monoclinic CoTb₂Si₂ [No. 12] by DFT (PBE) -> mean atomic volume 19.0 A^3/atom
rhombohedral Ta₂KLiO₆ [No. 146] by DFT (r2SCAN) (remark: doubtful: it includes the strain energy of another functional's geometry) -> ΔEf -2.86 eV atom⁻¹
rhombohedral Ge₂SiC [No. 160] by r2SCAN+rVV10 -> density of electronic states g(E) within roughly 0.2 eV on either side of the Fermi level 0.299 states/eV per atom, average band velocity magnitude at EF 7.556 10⁵ m/s
B3 beryllium sulphide by DFT (PBEsol) -> lattice parameter along the a axis 4.840 Å, density ρ 2.406 g/cm3, mean nearest-neighbour (NN) spacing 2.096 Å; vs experiment: a = 4.865 Å (sphalerite, 298 K), density 2.36 g/cm³ (cubic, 298 K)
Ti2NiSi [I-4m2] by DFT (PBE) -> density of electronic states g(E) within roughly 0.2 eV on either side of the Fermi level 0.955 states/eV per atom, average band velocity magnitude at EF 2.138 10⁵ m/s
orthorhombic TaSbO₅ [No. 63] by optB86b-vdW+U (remark: doubtful) -> directionally averaged hole effective mass (harmonic mean) 1.597 m₀
C11b Ni₂Ta, +2.25% equibiaxial strain in (100) by EAM (force field) -> mean atomic volume 12.7 A^3/atom; vs experiment: unstrained Ni2Ta (I4/mmm): volume 13.11 Å³/atom (diffraction)
TiAl [P-6m2], at 4 GPa by DFT (PBEsol) (remark: without LO-TO splitting) -> highest phonon wavenumber at q = 0 (without LO–TO splitting) 362 1/cm
cubic perovskite lanthanum aluminum oxide by LDA (VWN) -> computed minimum direct band gap 3.551 eV; vs experiment: LaAlO3 (perovskite, R-3c): band gap 5.6 eV
monoclinic Nb₂TaK₃O₉ [No. 8], -2% equibiaxial strain in (100) by DFT (PBEsol) -> computed minimum direct band gap 2.485 eV
tetragonal aluminium arsenate [No. 82] by GW (G0W0@PBE) -> computed energy gap 7.67 eV
hexagonal zinc telluride [No. 186], from an initial WZ structure by AM05 -> mean atomic volume 28.1 A^3/atom; vs experiment: volume 27.59 Å³/atom (diffraction)
cubic Zr₂SrBaO₆ [No. 225] by DFT (PBEsol) -> density ρ 5.821 g/cm3, mean nearest-neighbour (NN) spacing 2.250 Å, lattice parameter along the a axis 8.313 Å, mean Zr-site bond distance (CN = 6) 2.078 Å
Fe2PtNi [P4mm] by DFT (PBEsol) -> lattice parameter along the a axis 2.610 Å, cell parameter along the c axis 21.45 Å, density ρ 12.46 g/cm3, mean nearest-neighbour (NN) spacing 2.527 Å, minimum first-shell distance around Fe 2.481 Å, distance from Fe to its farthest first-shell neighbor 2.658 Å
trigonal Ni₂Ru₂SiGe [No. 156] by PET-OMat-S (machine-learned potential) -> mean atomic volume 12.5 A^3/atom
MgSnO₂, nanosheet by PBE+D3 (remark: doubtful) -> valence band maximum below the vacuum level 3.73 eV
trigonal CoNiMo₂ [No. 156] by DFT (PBEsol) -> magnetic moment 0.17 μB per atom
trigonal Ga₃P₂As [No. 156] by DFT (PBEsol) -> density ρ 4.580 g/cm3, mean nearest-neighbour (NN) spacing 2.367 Å, lattice parameter along the a axis 3.897 Å, cell parameter along the c axis 9.540 Å, mean Ga-site bond distance (CN = 4) 2.386 Å
monoclinic Pt₃Ta₅Si₈ [No. 6] by DFT (PBEsol) -> mean atomic volume 14.9 A^3/atom
NbAs [I41md], -2.4% biaxial strain in the (001) plane by DFT (PBE) -> ⟨σ∥⟩ (tension positive) -7.342 GPa
Mo3ReS8 [Imm2] by DFT-LDA (remark: doubtful: it includes the strain energy of another functional's geometry) -> ΔEf -0.94 eV atom⁻¹
rhombohedral VZrC₂ [No. 166] by DFT (PBEsol) (remark: doubtful: it includes the strain energy of another functional's geometry) -> ΔEf -0.62 eV atom⁻¹
trigonal MoWS₃Se [No. 156], -3% equibiaxial strain in (0001) by GW (G0W0@PBEsol) -> computed minimum direct band gap 2.056 eV
tetragonal ScNaTe₂ [No. 140] by MACE-MPA-0 (machine-learned potential) (remark: without LO-TO splitting) -> highest phonon wavenumber at q = 0 (without LO–TO splitting) 269 1/cm